Calculated properties

TaAl [P-6m2] by GGA-PBE -> volume per atom 17.3 Å³ per atom
ordered InTe0.5Se0.25S0.25 [Pm] by HSE06@PBE -> computed direct band gap 0.453 eV
GaAl2As3 [P3m1] by GGA-PBEsol -> lattice parameter a 4.022 Å, c 9.846 Å
Ti4C3 [R-3m], P dopant on a C site (PC) (6-fold site), 1 in 12 by MACE-MPA-0 (machine-learned potential) -> substitution energy -1.02 eV
Si4C3Ge [Amm2], P dopant on a Ge site (PGe), 1 in 4 by GGA-PBEsol -> DOS within ~0.4 eV of EF 0.134 states/eV per atom
AgAlCl4 [C2/m], 2D form, 2 layers by HSE06@PBE -> electron affinity 3.01 eV
(10-10) GaSe surface [P63/mmc], 13.1 Å film by LDA -> WF 5.10 eV; vs measured: GaSe (P-6m2): work function 5.2 eV (ultraviolet photoemission in ultrahigh vacuum)
ZnSeO4 [P2/c], (001) surface, 7.2 Å film by GGA-PBE (remark: doubtful: the cells may differ in a second way, such as a distortion that only some of them made, so their differences needn't come from the stated change) -> electron affinity 5.98 eV
ordered K0.5Na0.5I [R-3m] by HSE06 -> computed direct band gap 4.865 eV
cubic perovskite SrTiO3, neutral Ti antisite on the Sr site (TiSr), 40-atom cell by LDA -> average displacement of first-nearest-neighbor atoms away from the defect site -0.064 Å, maximum atomic displacement in the host lattice 0.064 Å
(100) ordered GaP0.4As0.6 surface [Imm2], 7.9 Å film by r²SCAN -> E_surf 0.79 J/m^2
NbWTe4 [Cm], I dopant on a Te site (ITe) (site 2 of 4), 1 in 24 by PBE+D3(BJ) (remark: doubtful: the average over energy may be far from the value at the Fermi level itself, and can even change the other way) -> DOS within ~0.4 eV of EF 0.442 states/eV per atom
Hf2Mo2CN [Cmmm], P dopant on a N site (PN), 1 in 4 by GGA-PBEsol -> DOS within ~0.4 eV of EF 0.623 states/eV per atom
(10-11) MgAl4 surface [R-3m], 10.1 Å film by LDA -> computed Eg 0.00 eV
(010) Zn2SiO4 surface [Pbam], 14.0 Å film by PBE0 -> computed Eg 4.57 eV; vs measured: bulk Zn2SiO4 (willemite, R-3): band gap 5.4 eV
Ba2AlAs [Amm2] by GGA-PBEsol -> DOS within ~0.2 eV of EF 0.572 states/eV per atom, Fermi-surface average of vF 2.854 10⁵ m/s
vacancy-ordered double perovskite Cs2WCl6 [Fm-3m] by vdW-DF-C09 -> DOS within ~0.2 eV of EF 1.427 states/eV per atom
(001) TaW2 surface [Fmmm], 13.6 Å film by MACE-MPA-0 (machine-learned potential) -> E_surf 3.38 J/m^2
(001) ε-Au3In surface, 10.2 Å film by GGA-PBE (remark: doubtful: it includes the strain energy of another functional's geometry) -> E_surf 0.45 J/m^2
ScFeCl6 [R3] by rev-vdW-DF2 -> ΔHf -1.56 eV per atom
(001) Ti3Sn surface [Cmcm], 7.1 Å film by GGA-PBE -> E_surf 1.63 J/m^2
ordered Zr0.5Ti0.5O2 [I-4m2] by GGA-PBEsol -> volume per atom 12.7 Å³ per atom
B2AlAsSb2 [P3m1], neutral As interstitial, 24-atom cell by r²SCAN -> computed widest DOS gap near the Fermi level EF 0.558 eV, computed energy of the lowest unoccupied state relative to the highest occupied state 0.000 eV
ordered Sn0.25Si0.75 [R-3m], neutral Si monovacancy (VSi) (next to 3 Si and 1 Sn), 32-atom cell by GGA-PBEsol (remark: doubtful: a label or description may not fit the structure that was computed) -> DOS within ~0.4 eV of EF 0.185 states/eV per atom